{"formula": "TaNbSi3C5", "sg": "P3m1, no. 156", "case": "+1% strain applied along the [1-100] axis", "xc": "BEEF-vdW", "average volume per atom [Å3/atom]": 12.1}
{"formula": "Sc2Rh4ZnAl", "sg": "R-3m, no. 166", "xc": "r²SCAN+rVV10", "average volume per atom [Å3/atom]": 14.6}
{"formula": "Sr2Mo2CP2", "sg": "C2/m, no. 12", "xc": "r2SCAN meta-GGA", "average volume per atom [Å3/atom]": 20.1}
{"formula": "VGaF3", "sg": "Pm-3m", "case": "-2% biaxial strain in the (001) plane", "xc": "DFT (PBEsol)", "average volume per atom [Å3/atom]": 13.1}
{"formula": "Ba6Bi3N2", "sg": "I4/mmm, no. 139", "xc": "HSE06 hybrid DFT", "remark": "doubtful: it relaxed to a cell whose proportions differ from the given one's by over 8%", "average volume per atom [Å3/atom]": 37.6}
{"formula": "MgSc2SnN4", "sg": "Pmm2, no. 25", "xc": "r²SCAN+SOC", "average volume per atom [Å3/atom]": 13.3}
{"formula": "Hf6NO", "sg": "R-3", "xc": "r2SCAN meta-GGA", "average volume per atom [Å3/atom]": 17.2}
{"formula": "Pb4H6Cl10Si4", "sg": "P-1, no. 2", "case": "1.5 GPa", "xc": "r²SCAN+D3(BJ)", "average volume per atom [Å3/atom]": 22.1}
{"formula": "Pt7Pd", "sg": "Fm-3m, no. 225", "xc": "WC", "average volume per atom [Å3/atom]": 15.0}
{"formula": "Ba2NiPtRu2Ge4", "sg": "P-4m2, no. 115", "xc": "PET-MAD-S 1.6 (machine-learned potential)", "average volume per atom [Å3/atom]": 21.6}
{"formula": "HfNbO4", "sg": "C2/m, no. 12", "xc": "r2SCAN meta-GGA", "average volume per atom [Å3/atom]": 13.8}
{"formula": "HfCu2Zn", "sg": "P4/mmm", "xc": "DFT (PBEsol)", "average volume per atom [Å3/atom]": 14.3}
{"formula": "AlHfTi2N4", "sg": "P2/m, no. 10", "xc": "r2SCAN meta-GGA", "average volume per atom [Å3/atom]": 9.8}
{"formula": "Ga2B3N3P2", "sg": "I-4m2, no. 119", "case": "6 GPa", "xc": "r2SCAN meta-GGA", "remark": "doubtful: the cell's symmetry or starting geometry may have kept it from a lower structure", "average volume per atom [Å3/atom]": 9.9}
{"formula": "Sr3Bi2Se4Te2", "sg": "R-3m", "xc": "rVV10", "average volume per atom [Å3/atom]": 32.6}
{"formula": "Ti4FeCo3", "sg": "P4/mmm, no. 123", "xc": "EAM (force field)", "average volume per atom [Å3/atom]": 14.1}
{"formula": "chalcopyrite MgGeP2", "case": "1.5 GPa", "xc": "DFT-LDA", "average volume per atom [Å3/atom]": 21.1}
{"formula": "HfRuSi", "sg": "P-62m, no. 189", "xc": "r2SCAN meta-GGA", "average volume per atom [Å3/atom]": 15.5}
{"formula": "Hf8FeCoZn2", "sg": "I4/mmm, no. 139", "xc": "r2SCAN meta-GGA", "average volume per atom [Å3/atom]": 18.6}
{"formula": "1T-TiTe2", "sg": "P-3m1, no. 164", "xc": "DFT-LDA", "average volume per atom [Å3/atom]": 24.3, "experiment": "volume 26.76 Å³/atom (diffraction)"}
{"formula": "Ca2HfBiO6", "sg": "R3, no. 146", "case": "+2% strain applied along the [1-100] axis", "xc": "DFT (PBEsol)", "average volume per atom [Å3/atom]": 13.9}
{"formula": "MgCd4Zn3S8", "sg": "P3m1", "xc": "PET-MAD-S 1.6 (machine-learned potential)", "average volume per atom [Å3/atom]": 22.8}
{"formula": "TiPt5P", "sg": "P4/mmm", "case": "+1% biaxial strain in the (001) plane", "xc": "r2SCAN meta-GGA", "average volume per atom [Å3/atom]": 15.4}
{"formula": "Mo2TaNbAs6", "sg": "Cm, no. 8", "case": "12 GPa", "xc": "HISS", "average volume per atom [Å3/atom]": 16.4}